First-principles data

| Formula | Space group | Functional | Remark | Result | measured |
|---|---|---|---|---|---|
| CaMn2Co5 | P-3m1 | r²SCAN | - | volume 15.6 Å^3/atom | - |
| W2FeB2 | P4/mbm | r²SCAN | - | largest local moment 2.39 μB; μ_0M_s 0.00 T; magnitude of the spin polarisation P at the Fermi energy 0.00 %; energy change from FM to the most stable non-FM ordering -63.6 meV per magnetic atom | - |
| MnS | Ibam | r²SCAN | - | largest local moment 4.26 μB; μ_0M_s 0.00 T; energy change from FM to the most stable non-FM ordering -162.4 meV per magnetic atom | MnS (α, Fm-3m): ordered moment = 5 μB (for Mn, low temperature, neutron diffraction) |
| Co2NiCu6 | P-3m1 | r²SCAN | the magnetic order is undecided | net spin moment 0.00 μ_B/atom | - |
| β-CuGaO2 | - | r2SCAN+U+rVV10 | - | calculated direct gap Eg^dir 0.20 eV | band gap = 1.47 eV (powder, diffuse reflectance absorption edge) |
| AcCoO3 | Pm-3m | r2SCAN+U | - | largest local moment 2.03 μB; μ_0M_s 0.39 T; magnitude of the spin polarisation P at the Fermi energy 100 %; energy change from FM to the most stable non-FM ordering 44 meV per magnetic atom | - |
| Cr2Ge | I4/mmm | r²SCAN | - | net spin moment 0.00 μ_B/atom | - |
| Mg2Ga2O5 | Pmma | r²SCAN | - | E_f -2.49 eV per atom | - |